formula	space group	system	functional	remark	result	observed
rhombohedral FeCo	R-3m	-0.75% axial strain in the [0001] direction	PBEsol	-	magnetic moment per atom 2.0 μB per atom	unstrained FeCo (Pm-3m): saturation moment per atom 2.4 μB (nearly complete atomic order)
monoclinic ordered Zr0.5Ti0.5NiSi2	Pm	(010) in-plane biaxial strain of +4.5%	PET-OMat-S (machine-learned potential)	-	volume per atom 15 Å3/atom	-
Li3Sb	Fm-3m	on the lattice of Li3Bi	PBE0	-	theoretical lowest direct band-gap energy E_dir 3.252 eV	Li3Sb (Fm-3m): smallest direct gap 3.1 eV (film, optical)
InS	-	sheet, -0.75% uniaxial strain in its plane, at right angles to a shortest lattice vector	PBE+SOC	-	average electron effective mass 0.25 m_e	-
monoclinic Al6N5P	Cm	-	HSE06	-	theoretical lowest direct band-gap energy E_dir 1.615 eV	-
InBP2	R3m	+2.4% biaxial strain in the (0001) plane, other dimensions held	PET-MAD-S 1.6 (machine-learned potential)	-	elastic strain energy 10.98 meV atom⁻¹; ⟨σ_∥⟩ (tension positive) 3.895 GPa	-
Rb2AgPO4	P21/m	at 3 GPa	PBEsol	-	longest center-to-vertex distance in the P coordination polyhedron 1.565 Å; relative change in volume ΔV/V_0 -5.482 %	-
rhombohedral ordered Sn0.1Ge0.7Si0.2	R3m	-	PET-MAD-S 1.6 (machine-learned potential)	-	E_form 0.0 eV per atom	-
SrFeO2	P4/mmm	-	r2SCAN	-	E_form -1.7 eV per atom	-
cubic Hf2CdSrO6	Fm-3m	-	SevenNet-l3i5 (machine-learned potential)	-	softest optical mode frequency at q = 0 (negative if unstable) -215.7 cm⁻¹	-
monoclinic ordered Sn0.25Si0.75O2	C2/m	-	HSE06@PBE	-	theoretical lowest direct band-gap energy E_dir 5.351 eV	-
Al4PAs3	Amm2	-1.6% biaxial strain in the (001) plane	HSE06	-	theoretical lowest direct band-gap energy E_dir 2.199 eV	-
cubic KBr	Pm-3m	-	PET-MAD-S 1.6 (machine-learned potential)	-	volume per atom 32 Å3/atom	KBr (Fm-3m): volume 35.69 Å³/atom (diffraction)
cubic InNa	Pm-3m	-	PBE	-	electronic DOS in a window of about ±0.2 eV centered on the Fermi energy 0.518 states/eV per atom; avg. Fermi velocity v_F 10.52 10⁵ m/s	-
MoVS4	P-6m2	-1.6% biaxial strain in the (0001) plane	PBE+D3(BJ)	-	electronic DOS in a window of about ±0.2 eV centered on the Fermi energy 0.338 states/eV per atom; spin polarisation in the vicinity of the Fermi level -25.53 %; maximum local spin moment 0.539 Bohr magnetons; elastic strain energy 7.099 meV atom⁻¹; ⟨σ_∥⟩ (tension positive) -4.237 GPa	-
triclinic Na2H4NiSe2O10	P-1	(100) in-plane biaxial strain of +2%	PBE	doubtful: the differences between the cells may be largely numerical noise or rounding	average electron effective mass 4.67 m_e	-